Computed values

[HSE06] Cs₂AgVS₄ (space group Fddd, orthorhombic): calculated minimum vertical gap between the valence and conduction bands = 2.65 eV
[PBE0] UO (space group Fm-3m): lattice parameter a = 4.889 angstrom; vs experiment: a = 4.92 Å (NaCl type, 298 K)
[revPBE+D3] CsCl-type CsI (space group Pm-3m): lattice parameter a = 4.614 angstrom; vs experiment: a = 4.57 Å (CsCl type, 298 K)
[an optimally tuned hybrid with spin-orbit coupling] Bi₂O₂Se (space group I4/mmm, tetragonal), on the r2SCAN structure: calculated E_gap = 0.82 eV
[LDA] perovskite RbCoF₃ (remark: without LO-TO splitting): ω_max(Γ) = 429 1/cm; vs experiment: highest zone-centre phonon = 372.6 cm⁻¹ (infrared reflectivity fit)
[AM05] GdPt (space group Pnma): local spin moment on Gd = 6.95 Bohr magnetons
[BLYP] kosmochlor (NaCrSi₂O₆): formation energy = -2.55 eV atom⁻¹
[B3LYP] Mo2C (space group Pbcn): formation energy = -0.06 eV atom⁻¹; vs experiment: formation enthalpy = -52.3 kJ/mol (orthorhombic, 298 K)
[vdW-DF2] SbSBr (space group Pnma, orthorhombic): mean atomic volume = 30.8 Å3/atom; vs experiment: volume = 26.75 Å³/atom (diffraction)
[vdW-DF3-opt2] C15 YFe2 (space group Fd-3m): lattice parameter a = 7.177 angstrom; vs experiment: a = 7.357 Å (C15 cubic Laves phase, 300 K, powder XRD)
[PBE0] Ba₂V₂Te₂O₁₁ (space group P2₁/m, monoclinic): calculated E_gap = 5.43 eV
[r2SCAN+D3] La₃Se₄ (space group I-43d, cubic): magnetization M = 0.00 μB per atom
[B3LYP] cubic Laves phase ScNi₂: magnetization M = 0.00 μB per atom
[BLYP] BaV₆O₁₁ (space group P6₃/mmc, hexagonal): bulk modulus B0 = 171 GPa
[HSE06+D3] CeIr2 (space group Fd-3m): formation energy = -0.73 eV atom⁻¹
[LAK] aluminate sodalite Ca₄Al₆WO₁₆ (space group I-43m, cubic): lattice parameter a = 9.381 angstrom; vs experiment: a = 9.29 Å (diffraction)